compound, symmetry, system, method, result, expt.
Al₂CoIr, "P4/mmm, no. 123", -, r2SCAN, density of states N(E) averaged over approximately E_F ± 0.2 eV 0.201 states/eV per atom; Fermi velocity averaged over the Fermi surface 6.731 10⁵ m/s; spin polarisation in the vicinity of the Fermi level 38.48 %; max. atomic spin moment m_s 0.611 μB, -
MoN₂Zr, "P3̄m1, no. 164", +2% uniaxial strain along [1-100], r2SCAN, density of states N(E) averaged over approximately E_F ± 0.2 eV 0.331 states/eV per atom; Fermi velocity averaged over the Fermi surface 3.421 10⁵ m/s, -
GeO₈Si₂Zr, "P2/m, no. 10", -, PBE, theoretical band gap E_g 1.44 eV, -
MoS2, -, "sheet, on the lattice of VS2", PBE, work function φ 5.08 eV, -
BaCaO₆Ti₂, "Amm2, no. 38", -0.5% biaxial strain in the (001) plane, PBE, CBM effective mass 0.78 m₀, -
rubidium-intercalated graphite (C₈Rb), -, -, PET-OMAD-S (machine-learned potential), atomic volume 13.2 Å3/atom, -
N₂VZr, "R3̄m, no. 166", at 2 GPa, PET-OMat-S (machine-learned potential), atomic volume 10.4 Å3/atom, -
O₂Zr, "Pca2₁, no. 29", +0.75% uniaxial strain along [001], MACE-MPA-0 (machine-learned potential), atomic volume 11.9 Å3/atom, unstrained O2Zr (Pca21): volume 11.28 Å³/atom (diffraction)
F₂H₂LaLi, "R3m, no. 160", -, PBE+D3(BJ), density 4.290 g/cm^3; mean NN distance 2.057 angstrom; cell length a 3.779 angstrom; lattice parameter c 17.45 angstrom; mean bond length between the La site and its 8 nearest neighbours 2.365 angstrom, -
β-GaHO₂, "Pmn2₁, no. 31", -, r2SCAN, atomic volume 7.9 Å3/atom, "GaHO2 (Pnma): volume 8.22 Å³/atom (293 K, diffraction)"
Mg₂O₄Ti, "P3̄m1, no. 164", -, rigid-ion Morse (force field), atomic volume 11.8 Å3/atom, -
Fe₄P, "Pm3̄m, no. 221", -, PET-OMat-S (machine-learned potential), minimum optical phonon frequency ω_min at the Γ point (imaginary modes negative) -98.49 cm-1, -